gahnite (zinc aluminate), Ru_Al center, 1 in every 8 substituted by DFT (PBEsol) => substitution energy E_sub 6.59 eV
(100)-oriented SrNi₂ZnF₈ surface [Cmmm], 10.2 Å slab by hybrid DFT (HSE06) => mean nearest-neighbor separation 2.011 Å, geometric slab thickness excluding atomic radii 9.569 Å, shortest interatomic distance d_min 1.902 Å
scheelite-type scandium vanadate [I4₁/a], Mn_V center, 1 in every 4 substituted by RS-DDH => calculated max. energy gap near E_F 3.304 eV, calculated ε(lowest unoccupied) − ε(highest occupied) 3.304 eV, total spin magnetic moment of the cell 2 Bohr magnetons, maximum spin magnetic moment on a single atom 1.685 Bohr magnetons [experiment: undoped ScVO4 (I41/amd): optical gap 3.49 eV (77 K, lowest band of the luminescence excitation spectrum)]
Fe₄NiAl₅ [P4/mmm] by EAM (force field) => cell volume per atom 13.4 Å³ per atom
Ti2NbZn [I4/mmm], (100) surface, 3.9 Å film by hybrid DFT (HSE06) => calculated band gap E_g 0.00 eV
(010)-oriented Zr₂ZnAl surface [Amm2], 6.7 Å slab by hybrid DFT (HSE06) (remark: doubtful: it includes the strain energy of another functional's geometry) => surface energy γ 1.79 J m⁻²
ZrNi4In [F-43m] by DFT (LDA) => density of electronic states g(E) within roughly 0.4 eV on either side of the Fermi level 0.848 states/eV per atom
TaCu₄Zn₅ [P4/mmm], Cu_Zn (q = 0) center (site 1 of 3), 40-atom supercell, referenced to the pure elements by DFT (PBEsol) => formation energy E_f 0.15 eV
(11-20)-oriented ScZrSnC surface [P-6m2], 6.7 Å slab by r2SCAN+D3(BJ)-ATM => surface energy γ 2.00 J m⁻²
strontium orthostannate [P4₂/ncm], Ru_Sn center, 1 in every 4 substituted by DFT (r2SCAN) => calculated max. energy gap near E_F 0.801 eV, calculated ε(lowest unoccupied) − ε(highest occupied) 0.457 eV [experiment: undoped Sr2SnO4 (Cmce): optical gap 4.6 eV (roughly, at an unstated temperature, by optical absorption)]
gamma-GaSe [R3m], Zr substituting for Ga (site 1 of 2), 1 in 14 by rVV10 => substitution energy E_sub 0.69 eV
Mg3Ni2Ga [Fd-3m] by vdW-DF3-opt2 => density of electronic states g(E) within roughly 0.4 eV on either side of the Fermi level 0.455 states/eV per atom
K2NaTlI4 [P2/m], neutral I vacancy (next to 3 K, 2 Na and 1 Tl), 32-atom cell by r2SCAN+D3(BJ)-ATM => total spin magnetic moment of the cell 1 Bohr magnetons, maximum spin magnetic moment on a single atom 0.247 Bohr magnetons
Al₄Ta₂C₅ [C2/m], V_C (q = 0) center (next to 3 Al and 3 Ta), calculated in a cell of 33 atoms by rev-vdW-DF2 => density of electronic states g(E) within roughly 0.4 eV on either side of the Fermi level 0.144 states/eV per atom
(110)-oriented Heusler MnRu₂Sn surface, 8.7 Å slab by PBEsol+DMFT (remark: not the ground state) => max. long-lived d moment (PM state) 3.788 Bohr magnetons, largest equal-time local magnetic moment of any d shell 3.915 Bohr magnetons
Co2Si-type Pd₂Sn, Ti_Sn center, 1 in every 8 substituted by DFT (PBEsol) => density of electronic states g(E) within roughly 0.4 eV on either side of the Fermi level 0.417 states/eV per atom
Cd₂CoAs₂O₈ [P-1] by DFT (r2SCAN) => net spin moment 0.23 μ_B/atom
CaMg₄La₅ [P4/mmm] by hybrid DFT (HSE06) => calculated band gap E_g 0.00 eV
(001)-oriented IrNi₂ surface [I4/mmm], 10.3 Å slab by hybrid DFT (HSE06) (remark: doubtful: it includes the strain energy of another functional's geometry) => surface energy γ 2.22 J m⁻²
cubic Y2O3 [Ia-3], Ru substituting for Y (site 1 of 2), 1 in 16 by optB88-vdW => total spin magnetic moment of the cell 1 Bohr magnetons, maximum spin magnetic moment on a single atom 0.800 Bohr magnetons
NiAs-type barium oxide by GAM => calculated max. energy gap near E_F 2.611 eV, calculated ε(lowest unoccupied) − ε(highest occupied) 2.611 eV [experiment: BaO (Fm-3m): band gap 3.95 eV]
(11-20)-oriented scandium monoxide surface [R-3m], 8.2 Å slab by WC => calculated band gap E_g 0.00 eV
tricalcium silicate [P6₃mc], V_Ca (q = 0) center, 36-atom supercell, referenced to the pure elements by DFT (PBEsol) (remark: doubtful) => formation energy E_f 7.70 eV
Ag₂Al [P-62m], V_Al (q = 0) center (site 1 of 2), calculated in a cell of 27 atoms by DFT (PBEsol) (remark: doubtful) => density of electronic states g(E) within roughly 0.4 eV on either side of the Fermi level 0.203 states/eV per atom
BeCN₂ [I-4m2] by DFT (PBEsol) => lowest q = 0 optical phonon frequency ν_opt (minus sign if imaginary) 358.7 1/cm
BaCaO2 [Pnma], Y substituting for Ba, 1 in 8 by DFT (r2SCAN) => total spin magnetic moment of the cell 1 Bohr magnetons, maximum spin magnetic moment on a single atom 0.068 Bohr magnetons
LiTaO3 [Cmcm], (010) surface, 3.8 Å film by DFT (LDA) => E_vac − E_F 5.71 eV
(001)-oriented Li₂TeS₃ surface [P2₁/c], 3.8 Å slab by DFT (LDA) => valence band maximum below the vacuum level 5.83 eV
Mn2FeCo [I-4m2], (100) surface, 5.2 Å film by DFT (r2SCAN) (remark: doubtful) => E_vac − E_F 4.55 eV
K2LiInAs2 [Cmce], (010) surface, 7.8 Å film by hybrid DFT (HSE06) => valence band maximum below the vacuum level 2.19 eV
(110)-oriented CsVCl₆ surface [F-43m], 17.7 Å slab by DFT (r2SCAN) => valence band maximum below the vacuum level 7.40 eV
CsKNa₂Te₂ [P4mm], V_Na (q = 0) center, calculated in a cell of 24 atoms by DFT (PBEsol) (remark: doubtful: the moment doesn't fit the electron count, so bands are partly filled on this k-mesh) => total spin magnetic moment of the cell 0.790 Bohr magnetons, maximum spin magnetic moment on a single atom 0.112 Bohr magnetons